HSE06 run on marcasite FeTe2 [Pnnm] finished: formation energy = -0.02 eV/atom; vs measured: formation enthalpy -17.3 kcal/mol (ε, 298 K)
PBEsol run on Cs2HgSe2 [Pbam, no. 55] finished: cell volume per atom = 39.7 Å3/atom; vs measured: volume 39.83 Å³/atom (100 K, diffraction)
MS2 run on B2 TiCo finished: spin moment per Ti atom = 0.19 μ_B, spin moment per Co atom = 1.27 μ_B
revPBE+D3 run on CaCu5-type LaNi5 [P6/mmm] finished: C33 = 294 GPa, C44 = 73.5 GPa, C66 = 57.9 GPa; vs measured: C33 230 GPa (hexagonal), C44 59.9 GPa (hexagonal)
r2SCAN+D3 run on calcite-type VBO3 finished: cell volume per atom = 8.9 Å3/atom; vs measured: volume 8.64 Å³/atom (diffraction)
r²SCAN run on pyrite FeS2 [Pa-3], on the r2SCAN+rVV10 structure (remark: of the electrons alone, at long wavelengths) finished: real part of the refractive index = 3.89, linear birefringence = 0.000; vs measured: refractive index 3.07
r2SCAN0 run on monoclinic CuF2 finished: formation energy = -2.15 eV/atom; vs measured: formation enthalpy -542.7 kJ/mol (298 K)
r²SCAN run on B1 AgBr finished: frequency of the q = 0 transverse optical mode = 82.5 cm^-1; vs measured: zone-centre TO phonon 79 cm⁻¹ (NaCl type)